DFT results

Within PET-OMAD-S (machine-learned potential), Sc2Te3 in R-3c is found to have a formation energy per atom of -1.19 eV atom⁻¹.
Within HSE06 hybrid DFT, SrNiCuGa in R3m is found to have a formation energy per atom of -0.30 eV atom⁻¹.
ordered KNaS0.5Se0.5 in P4mm was studied in MACE-MPA-0 (machine-learned potential), where its volume per atom equals 28.0 Å³/atom.
ZrNb2CN2 in Imm2 was studied in r2SCAN+rVV10, where its computed band gap equals 0.00 eV.
Within HSE06+D3(BJ), NbW3O8 in R3m is found to have a DOS near E_F (about ±0.4 eV) of 0.082 states/eV per atom.
Ga2Al2BN5 in Imm2 was studied in DFT (PBEsol), where its volume per atom equals 9.8 Å³/atom.
Ta6O in C2/m was studied in DFT (PBEsol) (remark: without LO-TO splitting), where its highest-frequency Γ mode without LO–TO splitting equals 653 cm⁻¹.
Within DFT (PBEsol), Li2InAlSe4 in I-42m is found to have a volume per atom of 24.1 Å³/atom.
Within BEEF-vdW, W2IrRh in P4/mmm is found to have a volume per atom of 15.2 Å³/atom.
ZrTe in P4/nmm was studied in optB88-vdW (remark: without LO-TO splitting), where its highest-frequency Γ mode without LO–TO splitting equals 190 cm⁻¹.
Within r2SCAN meta-GGA, Li2YScSe4 in P2/m is found to have an orientationally averaged effective hole mass (harmonic average) of 0.623 m_e.
Within PET-MAD-S 1.6 (machine-learned potential), In6Bi3Te2Se in C2/m is found to have a Debye temperature from elastic constants of 189.2 K.
ZnCN2 in R-3m (biaxial ε_∥ = -1.6%, (11-20) plane) was studied in DFT (PBEsol), where its strain-induced change in total energy equals 5.487 meV atom⁻¹ and its ⟨σ_∥⟩ (tension positive) equals -4.830 GPa.
Mo2PtNi in Cmmm was studied in DFT (PBEsol), where its ν_VRH equals 0.298, its aggregate compressional wave velocity V_P equals 5.872 km s⁻¹, its transverse elastic wave velocity in the polycrystal equals 3.152 km s⁻¹ and its Debye temperature from elastic constants equals 435.4 K.
Within HSE06 hybrid DFT, AgCu8 in I4/mmm is found to have a DOS near E_F (about ±0.2 eV) of 0.236 states/eV per atom.
YZr2NbO8 in I-4 (using the LaZr2NbO8 cell parameters) was studied in DFT (PBEsol), where its computed minimum direct band gap equals 3.541 eV.
Within HSE06+D3, ordered InTe0.5Se0.5 in Cm (+3% [010] uniaxial strain, lateral dimensions fixed) is found to have a wavenumber of the lowest-lying optical phonon at the Brillouin zone centre (negative if imaginary) of 61.15 cm⁻¹.
In the lab, NaTaO3 (Pnma) shows a volume of 12.54 Å³/atom (diffraction). Within PET-OMat-S (machine-learned potential), NaTaO3 in R3c is found to have a volume per atom of 12.2 Å³/atom.
Within HSE06 hybrid DFT, TaGe in P-6m2 is found to have a DOS near E_F (about ±0.2 eV) of 0.326 states/eV per atom and a mean carrier speed at the Fermi energy of 7.914 10⁵ m/s.
Ta8Ir in I4/mmm was studied in SevenNet-l3i5 (machine-learned potential), where its formation energy per atom equals -0.17 eV atom⁻¹.
PdAu2Zn2 in R-3m (biaxial ε_∥ = -1%, (0001) plane) was studied in r2SCAN meta-GGA, where its computed band gap equals 0.00 eV.
Within r2SCAN+D3(BJ), ordered K0.5Na0.5ZrO3 in Cm is found to have an average high-frequency dielectric constant of 3.568 and a mean long-wavelength refractive index of 1.889.
Within r2SCAN meta-GGA, Sr2LuPO6 in Fm-3m (started as R-3) is found to have a volume per atom of 11.7 Å³/atom.
ordered Nb0.4Ta0.6 in C2/m was studied in HSE06 hybrid DFT, where its volume per atom equals 18.0 Å³/atom.